{"compound": "CSe2 (carbon diselenide)", "space_group": "Pa-3, #205", "method": "HISS+SOC", "remark": "doubtful: it includes the strain energy of another functional's geometry", "energy per atom referenced to the P42/mnm structure [meV per atom]": -10.66}
{"compound": "CdGa4P4S", "space_group": "R3m, #160", "system": "+0.75% biaxial strain in the (10-10) plane", "method": "PET-OMAD-S (machine-learned potential)", "mean atomic volume [Å^3/atom]": 21.1}
{"compound": "Ag2PbHfO4", "space_group": "P-6m2, #187", "method": "DFT (LDA)", "calculated minimum direct band gap [eV]": 0.472}
{"compound": "ZrPt2Se6", "space_group": "C2/m, #12", "system": "+1.2% biaxial strain in the (001) plane", "method": "HSE06+D3", "effective mass of electrons [m₀]": 0.59}
{"compound": "ReMoS2Se2", "space_group": "R3m, #160", "method": "SG4", "remark": "doubtful: it includes the strain energy of another functional's geometry", "E_f [eV atom⁻¹]": -0.51}
{"compound": "Ca2Al3GaSe8", "space_group": "Pm, #6", "method": "DD-RSH-CAM", "calculated band gap [eV]": 3.99}
{"compound": "Nb6CuAsP", "space_group": "P-6, #174", "system": "+1.2% biaxial strain in the (0001) plane", "method": "PBEsol+DMFT", "largest long-lived d-shell local moment in the paramagnetic state [μB]": 0.112, "highest instantaneous on-site magnetic moment of the d electrons [μB]": 1.750, "quasiparticle mass renormalisation": 1.115}
{"compound": "Mg3Au2Zn", "space_group": "Cmmm, #65", "system": "-2% uniaxial strain along [010]", "method": "TM", "remark": "doubtful: the k-mesh, or the interpolation on it, may be too coarse", "DOS within ~0.2 eV of EF [states/eV per atom]": 0.261}
{"compound": "CoAl6Ge2", "space_group": "P-62m, #189", "system": "P-62m order with 42% unlike pairs", "method": "DFT-PBEsol", "DOS within ~0.4 eV of EF [states/eV per atom]": 0.425}
{"compound": "Hf2ZrS3Te3", "space_group": "P3m1, #156", "method": "SG4", "DOS within ~0.2 eV of EF [states/eV per atom]": 0.275}
{"compound": "Ta2Se3", "space_group": "P2_1/m, #11", "system": "+1.5% uniaxial strain along [100], other dimensions held", "method": "optB88-vdW", "DOS within ~0.2 eV of EF [states/eV per atom]": 0.437}
{"compound": "TiP (titanium monophosphide)", "space_group": "I4_1md, #109", "method": "DFT-r2SCAN", "DOS within ~0.2 eV of EF [states/eV per atom]": 0.521, "mean Fermi speed [10⁵ m/s]": 2.618, "DOS spin polarization near EF [%]": -4.80, "largest local magnetic moment (spin contribution) [μB]": 0.554}
{"compound": "Ta2WMo6", "space_group": "C2/m", "system": "-2% uniaxial strain along [001]", "method": "EAM (force field)", "mean atomic volume [Å^3/atom]": 16.0}
{"compound": "Rb3TcO4", "space_group": "I-42m, #121", "system": "+2% uniaxial strain along [100]", "method": "WC", "remark": "doubtful", "hole eff. mass (directional harmonic avg.) [m₀]": 5.715}
{"compound": "Ba2WO5", "space_group": "Pnma, #62", "method": "CAM-B3LYP", "calculated band gap [eV]": 7.51, "measured": "band gap 3.9 eV (powder, UV-vis diffuse reflectance)"}
{"compound": "Mg5Zr4", "space_group": "I4/mmm, #139", "method": "DFT-r2SCAN", "DOS within ~0.2 eV of EF [states/eV per atom]": 0.608}
{"compound": "InAlTe2", "space_group": "I4/mcm", "method": "TPSS", "E_f [eV atom⁻¹]": -0.40}
{"compound": "Zr3STe5", "space_group": "P3m1, #156", "method": "r²SCAN+D3(BJ)", "E_f [eV atom⁻¹]": -1.18}
{"compound": "BaNi2Si", "space_group": "P6_3/mmc, #194", "method": "DFT-PBEsol", "mean atomic volume [Å^3/atom]": 19.2}
{"compound": "Hf4C3O", "space_group": "R-3m, #166", "system": "on the lattice of Ti4C3O", "method": "r²SCAN+D3(BJ)-ATM", "DOS within ~0.2 eV of EF [states/eV per atom]": 0.227}
{"compound": "CaCdZnSi2", "space_group": "I-4m2, #119", "method": "WC", "calculated band gap [eV]": 0.00}
{"compound": "Cs2MnF6 (caesium hexafluoromanganate(IV))", "space_group": "P-3m1, #164", "system": "-2% biaxial strain in the (0001) plane", "method": "DFT (LDA)", "mean atomic volume [Å^3/atom]": 15.8}
{"compound": "C18H16N2O4", "space_group": "P-1", "system": "at 3 GPa", "method": "PBEsol+D3(BJ)", "remark": "doubtful", "effective mass of electrons [m₀]": 2.61}
{"compound": "NbAg4", "space_group": "C2/m, #12", "method": "DFT-PBEsol", "density ρ [g/cm3]": 10.40, "average nearest-neighbor distance ⟨dNN⟩ [angstrom]": 2.825, "unit cell dimension a [angstrom]": 8.958, "b-axis length [angstrom]": 4.167, "c [angstrom]": 6.332, "β (conventional cell) [°]": 134.9}